DFT results

* tetragonal TiV$_3$ in P4/mmm: hybrid DFT (HSE06) computed E$_{gap}$ 0.00 eV
* trigonal YScCu$_2$Ga$_2$ in P$\bar{3}$m1: hybrid DFT (HSE06) computed E$_{gap}$ 0.00 eV
* trigonal Sn$_3$S$_5$Se in P31m, (0001) plane strained biaxially by -1.5%: HSE06+D3(BJ) computed E$_{gap}$ 2.10 eV
* Cd2Pb3S2Te3 in R3m: DFT (PBEsol) (remark: doubtful: the gap is so narrow that the bands may be crossed or inverted) computed E$_{gap}$ 0.05 eV
* AgGaTe2 in I-42d, -1.5% uniaxial strain along [110]: DFT (PBEsol) computed E$_{gap}$ 0.30 eV [observed: unstrained AgGaTe2 (I-42d): band gap 1.32 eV]
* 2H-WSe$_2$ in P6$_3$/mmc: DD-RSH-CAM+SOC computed E$_{gap}$ 1.42 eV [observed: band gap 1.2 eV (2H)]
* monoclinic Sc$_2$InAlN$_4$ in Pm: MN15 computed E$_{gap}$ 4.46 eV
* monoclinic Hf$_3$N$_2$ in C2/m: HSE06+D3(BJ) computed E$_{gap}$ 0.00 eV
* tetragonal AuGaSe$_2$ in P4$_2$/m, (110) plane strained biaxially by -1%: hybrid DFT (HSE06) computed E$_{gap}$ 3.38 eV
* γ-Ge$_3$N$_4$ in Fd$\bar{3}$m, uniaxial strain ∥ [001]: +1%: Hartree-Fock computed E$_{gap}$ 10.94 eV
* monoclinic Co$_2$SbAsTe$_2$ in P2$_1$: SOGGA11-X computed E$_{gap}$ 2.57 eV
* tetragonal YCu$_2$GeAs in I4mm: DFT-LDA computed E$_{gap}$ 0.00 eV
* rhombohedral HfLi$_3$CuZn in R3m: hybrid DFT (HSE06) computed E$_{gap}$ 0.00 eV
* cubic BaSiF$_6$ in Fm$\bar{3}$m: PBEsol+D3 computed E$_{gap}$ 7.27 eV
* Hg2Zn3S2Te3 in R3m, -0.5% biaxial strain in the (10-10) plane: DFT (r2SCAN) computed E$_{gap}$ 0.00 eV
* cubic BeTe in F$\bar{4}$3m, (111) plane strained biaxially by +0.5%: DFT (r2SCAN) computed E$_{gap}$ 2.36 eV [observed: unstrained BeTe (F-43m): band gap 2.8 eV]